We ran GW (G0W0@PBE) on NaI (Fm-3m) and found that its computed band gap is 5.55 eV. In the lab, it shows a band gap of 5.9 eV (300 K, Tl-activated scintillator).

We ran GGA-PBEsol on Hf4CN3 (C2/m, monoclinic) (C2/m ordering, 38% unlike pairs) and found that its computed band gap is 0.00 eV.

We ran HSE06@PBE on Ca3SSe2 (P-6m2, hexagonal) (P-6m2 ordering, 38% unlike pairs) and found that its computed band gap is 3.31 eV.

When intermetallic Pd2Ni3 (C2/m, monoclinic) (without spin polarization) is calculated with WC, the computed band gap is 0.00 eV.

When chromous bromide (C2/m, monoclinic) is calculated with r2SCAN+rVV10 (remark: not the ground state), the computed band gap is 0.76 eV.

When gallium aluminum nitride (Ga3AlN4) (Cm, monoclinic) (+2.4% axial strain in the [001] direction) is calculated with GLLB-SC, the computed band gap is 3.73 eV. In the lab, Al0.25Ga0.75N (alloy) shows an optical gap of 4.2 eV (film, nanostructure, 10 K, approximate absorption edge, waveguide layer in GaN quantum dot heterostructure, photoluminescence excitation).

We ran AM05 on sodium manganese arsenide (NaMnAs) (P4/nmm, tetragonal) (lattice parameters set to NaMnP values) and found that its computed band gap is 0.00 eV.

We ran RPBE on strontium zirconium hafnium oxide (Sr2ZrHfO6) (Amm2, orthorhombic) (P = 2 GPa) and found that its computed band gap is 3.53 eV.

We ran r²SCAN on Ru3Pd2Ge2Si3 (Cmmm) (at 1.5 GPa) and found that its computed band gap is 0.00 eV.

When arsenopyrite (iron arsenide sulfide) (biaxial ε_∥ = -4.5%, (100) plane) is calculated with RPBE (remark: doubtful), the computed band gap is 0.69 eV. When unstrained FeAsS (P21/c) is measured, the band gap is 0.78 eV.

We ran GGA-PBE on CuZr (Pm-3m) (-1.6% uniaxial strain along [110]) and found that its computed band gap is 0.00 eV.

We ran LDA on hafnium zirconate (Pc, monoclinic) ((010)-plane biaxial strain: +1%, cell clamped out of plane) and found that its computed band gap is 3.71 eV.

We ran GGA-PBEsol on YScPt2Ga10 (Pmmm) and found that its computed band gap is 0.00 eV.

We ran LDA on PbSi5C6 (P3m1, trigonal) and found that its computed band gap is 0.00 eV.

When marcasite FeS2 (Pnnm) (+2% biaxial strain in the (001) plane) is calculated with HSE06, the computed band gap is 1.90 eV.

We ran HSE06 on ZrGeO4 (Cmmm) and found that its computed band gap is 2.95 eV.

We ran GGA-PBE on NaMgBO3 (C2/c) (+1% uniaxial strain along [100]) and found that its computed band gap is 3.57 eV.

We ran HSE06 on lutetium orthoniobate (P-4m2, tetragonal) (lattice parameters set to ScNbO4 values) and found that its computed band gap is 3.00 eV.

When gallium aluminum indium nitride (GaAl3In2N6) (P3m1, trigonal) is calculated with HSE06@PBE, the computed band gap is 1.88 eV.

When Ba3NP (Pm-3m) is calculated with PBE+D3(BJ), the computed band gap is 0.00 eV.

When CdAgPO4 (Cmcm, orthorhombic) ((001)-plane biaxial strain: -1.5%, cell clamped out of plane) is calculated with GGA-PBEsol, the computed band gap is 0.98 eV.

We ran GGA-PBE on Ga2PSb (F-43m, cubic) and found that its computed band gap is 0.00 eV.

When intermetallic KBi2 (Fd-3m, cubic) (biaxial ε_∥ = +3.6%, (001) plane) is calculated with PBE+D3(BJ), the computed band gap is 0.00 eV. Experimentally, unstrained KBi2 (Fd-3m) has a band gap of 0 eV (a metal, no gap).

When copper gallium aluminum oxide (Cu2GaAlO4) (P-3m1, trigonal) is calculated with PBE+U, the computed band gap is 1.81 eV. Experimentally, CuAl0.5Ga0.5O2 (alloy, R-3m) has a band gap of 2.84 eV (optical absorption).

We ran GGA-PBEsol on rhombohedral bismuth iron oxide (-1% axial strain in the [1-100] direction) and found that its computed band gap is 0.82 eV.

We ran PBE0 on tin platinum sulfide (SnPtS4) (P3m1, trigonal) (biaxial ε_∥ = -0.8%, (0001) plane) and found that its computed band gap is 2.15 eV.

When Nb2W2Se5Te3 (P3m1, trigonal) is calculated with LDA, the computed band gap is 0.00 eV.

When HfSiC2 (P3m1, trigonal) (biaxial ε_∥ = -3%, (0001) plane) is calculated with GGA-PBE, the computed band gap is 0.67 eV.

When indium aluminum gallium sulfide (In6AlGaS8) (Amm2, orthorhombic) is calculated with HSE06@PBE, the computed band gap is 1.27 eV.

We ran LDA on ZnB2CSi (Pmn21) (at 6 GPa) and found that its computed band gap is 0.00 eV.

When CuZn2ScSe4 (I-42m) (-3% biaxial strain in the (001) plane) is calculated with HSE06, the computed band gap is 2.38 eV.

We ran HSEsol on an ultrathin sheet of ScSnSbS4 and found that its computed band gap is 1.31 eV.